First-principles data

Task: estimate the GGA-PBE result for diamond cubic Si (remark: without LO-TO splitting).
Answer: highest optical phonon frequency at Γ 503 cm-1
Experiment gives it a highest zone-centre phonon of 520.4 cm⁻¹ (diamond cubic, Raman spectroscopy).

Q: What does rev-vdW-DF2 give for ZnSeO3 (space group Pbca)?
A: The V/N is 13.5 Å³ per atom.
In the lab, it shows a volume of 13.40 Å³/atom (diffraction).

Task: estimate the HSE06+D3 result for YCl₃ (space group C2/m, #12).
Answer: calculated direct band gap 5.99 eV

Q: What does vdW-DF3-opt2 give for Ba₃GeS₅ (space group Pnma, #62)?
A: The formation energy is -1.73 eV/atom.

Q: What does r²SCAN+D4 give for zinc blende AlAs (space group F-43m, #216)?
A: The polycrystalline shear modulus G is 45.2 GPa, the E_iso is 114 GPa, the isotropic Poisson ratio ν is 0.256, the elastic stiffness c11 is 118 GPa, the elastic stiffness c12 is 57.3 GPa and the elastic stiffness c13 is 57.3 GPa.
When it is measured, the shear modulus is 44 GPa, the Young's modulus is 116 GPa, the Poisson's ratio is 0.26 (zincblende), the C11 is 119.9 GPa (zincblende) and the C12 is 57.5 GPa (zincblende).

Task: estimate the rVV10 result for Rh₂VSn (space group I4/mmm, #139).
Answer: V/N 15.7 Å³ per atom
Experiment gives it a volume of 15.04 Å³/atom (diffraction).

Task: estimate the B3LYP result for KAg2SbS4 (space group I-42m) (on the r2SCAN+rVV10 structure).
Answer: calculated direct band gap 2.43 eV

Q: What does HSEsol give for rock salt PbSe (space group Fm-3m, #225)?
A: The calculated direct band gap is 0.55 eV.
Experiment gives it a smallest direct gap of 0.29 eV (rocksalt, 300 K).

Task: estimate the GGA-PBEsol result for rhombohedral Sb₂Te₃ (space group R-3m, #166).
Answer: unit-cell edge length a 4.274 Å and lattice constant c 29.872 Å
In the lab, it shows a = 4.264 Å (rhombohedral layered (R-3m), hexagonal cell).

Task: estimate the G0W0@PBE result for γ-WO₃ (on the r2SCAN structure).
Answer: calculated band gap 3.01 eV
Experiment gives it a band gap of 2.7 eV (n-type).

Q: What does r²SCAN give for P₂Se₅ (space group P2₁/c, #14)?
A: The calculated direct band gap is 1.51 eV.

Q: What does MACE-MPA-0 (a learned potential that was trained on PBE), at its own relaxed structure and not DFT's give for Y₅Pb₃ (space group P6₃/mcm, #193)?
A: The V/N is 29.6 Å³ per atom.